Calculated properties

PBEsol predicts that Ga5P3As2 [R3m] (-0.5% uniaxial strain along [0001]) has a lattice constant a of 3.910 Å, a lattice constant c of 47.61 Å, a density of 4.672 g/cm³, a mean distance to the nearest neighbour of 2.372 Å, a shortest distance from P to its first shell of neighbours of 2.347 Å and a longest distance from P to its first shell of neighbours of 2.379 Å. Experimentally, LiNbO3 (R-3c) at ambient pressure has a = 5.138, c = 13.499 Å (diffraction). Experimentally, LiNbO3 (point group 3m, R3c) at ambient pressure has a density of 4.7 g/cm³ (single crystal). PBEsol predicts that paraelectric LiNbO₃ (12 GPa) has a lattice constant a of 5.074 Å, a lattice constant c of 13.32 Å, a density of 4.961 g/cm³, a mean distance to the nearest neighbour of 1.890 Å, a shortest distance from Nb to its first shell of neighbours of 1.954 Å and a longest distance from Nb to its first shell of neighbours of 1.954 Å. r2SCAN gives orthorhombic tantalum niobium nitride (Ta₂NbN₃) [Imm2] a lattice constant a of 5.828 Å, a lattice constant b of 9.033 Å, a lattice constant c of 5.215 Å, a density of 12.02 g/cm³, a mean distance to the nearest neighbour of 2.080 Å and a shortest distance from Ta to its first shell of neighbours of 2.036 Å. PBE predicts that HfZrO4 [P-4m2] (+1.6% uniaxial strain along [110]) has a lattice constant a of 3.627 Å, a lattice constant c of 5.244 Å, a density of 8.033 g/cm³, a mean distance to the nearest neighbour of 2.077 Å, a shortest distance from O to its first shell of neighbours of 2.072 Å and a longest distance from O to its first shell of neighbours of 2.082 Å. PBEsol gives tetragonal Fe-Mn compound Fe₂Mn [I4/mmm] (-4.5% strain applied along the [110] axis) (remark: doubtful) a lattice constant a of 2.409 Å, a lattice constant c of 10.76 Å, a density of 8.882 g/cm³, a mean distance to the nearest neighbour of 2.403 Å, a shortest distance from Fe to its first shell of neighbours of 2.403 Å and a longest distance from Fe to its first shell of neighbours of 2.571 Å. rev-vdW-DF2 predicts that tetragonal copper tin oxide (CuSnO₂) [P4mm] has a lattice constant a of 3.850 Å, a density of 5.722 g/cm³ and a mean distance to the nearest neighbour of 2.031 Å. Experimentally, BaTiO3 (R3m) has a = 5.656, c = 6.951 Å (rhombohedral, hexagonal axes). Experimentally, BaTiO3 (P4mm) has a density of 6.02 g/cm³ (300 K). PBE gives rhombohedral BaTiO₃ a lattice constant a of 5.748 Å, a lattice constant c of 7.097 Å, a density of 5.720 g/cm³, a mean distance to the nearest neighbour of 2.058 Å, a shortest distance from O to its first shell of neighbours of 1.872 Å and a longest distance from O to its first shell of neighbours of 1.872 Å. LDA predicts that Cd2VAsO7 [C2/m] has a lattice constant a of 10.79 Å, a lattice constant b of 8.926 Å, a lattice constant c of 6.879 Å, a density of 5.189 g/cm³, a mean distance to the nearest neighbour of 1.789 Å and a β of the conventional cell of 116.6 °. Experiment gives MnGa4 (Im-3m) a = 5.596 Å (cubic PtHg4 type, 300 K, powder X-ray diffraction). PBE gives cubic Mn-Ga compound MnGa₄ [Im3̄m] a lattice constant a of 5.616 Å, a density of 6.260 g/cm³, a mean distance to the nearest neighbour of 2.432 Å, a shortest distance from Mn to its first shell of neighbours of 2.432 Å and a longest distance from Mn to its first shell of neighbours of 2.432 Å. Experimentally, unstrained ZrBeSi (filled NiAs type, P63/mmc) has a = 3.71, c = 7.19 Å (X-ray diffraction) and a density of 4.95 g/cm³ (X-ray diffraction). PBEsol predicts that ZrBeSi [P63/mmc] (-2% biaxial strain in the (11-20) plane) has a lattice constant a of 3.665 Å, a lattice constant c of 7.009 Å, a density of 5.154 g/cm³, a mean distance to the nearest neighbour of 2.320 Å, a shortest distance from Zr to its first shell of neighbours of 2.720 Å and a longest distance from Zr to its first shell of neighbours of 2.779 Å. PBE+U predicts that AgMnOF3 [P21] has a lattice constant a of 5.442 Å, a lattice constant b of 4.904 Å, a lattice constant c of 6.213 Å and a β of the conventional cell of 105.2 °. PBEsol gives monoclinic ordered PbS₀.₂₅Se₀.₅Te₀.₂₅ [C2/m] a lattice constant a of 14.41 Å, a lattice constant b of 4.339 Å, a lattice constant c of 7.497 Å, a density of 8.245 g/cm³, a mean distance to the nearest neighbour of 3.031 Å and a β of the conventional cell of 99.86 °. LDA predicts that tetragonal lead zirconium titanium oxide (Pb₃ZrTi₂O₉) [P4mm] (-0.5% strain applied along the [001] axis) has a lattice constant a of 3.934 Å, a lattice constant c of 12.30 Å, a density of 8.307 g/cm³, a mean distance to the nearest neighbour of 2.038 Å, a shortest distance from O to its first shell of neighbours of 1.772 Å and a longest distance from O to its first shell of neighbours of 2.150 Å. Experimentally, unstrained SiO2 (high quartz (hexagonal), P6222) has a = 5.01, c = 5.47 Å (high-temperature form). Experimentally, unstrained SiO2 (β-quartz, P6222) has a density of 2.533 g/cm³. PBEsol predicts that SiO2 [P6222] (+1.5% uniaxial strain along [1-100]) has a lattice constant a of 5.162 Å, a lattice constant c of 5.543 Å, a density of 2.360 g/cm³, a mean distance to the nearest neighbour of 1.627 Å, a shortest distance from Si to its first shell of neighbours of 1.625 Å and a longest distance from Si to its first shell of neighbours of 1.628 Å. As measured, AuSn4 (Ccce) has a = 6.547, b = 11.757, c = 6.496 Å (X-ray diffraction, on the paper's own axes). As measured, AuSn4 (η, PtSn4 type, Aea2) has a density of 9.2 g/cm³. PBEsol gives η-AuSn₄ [Ccce] a lattice constant a of 6.549 Å, a lattice constant b of 11.73 Å, a lattice constant c of 6.440 Å, a density of 9.020 g/cm³, a mean distance to the nearest neighbour of 2.855 Å and a shortest distance from Sn to its first shell of neighbours of 2.855 Å. r2SCAN+D3(BJ) predicts that InGa3Se3S [P3m1] (at 3 GPa) has a lattice constant a of 3.711 Å, a lattice constant c of 15.45 Å, a density of 5.344 g/cm³, a mean distance to the nearest neighbour of 2.441 Å, a shortest distance from In to its first shell of neighbours of 2.569 Å and a longest distance from In to its first shell of neighbours of 2.577 Å.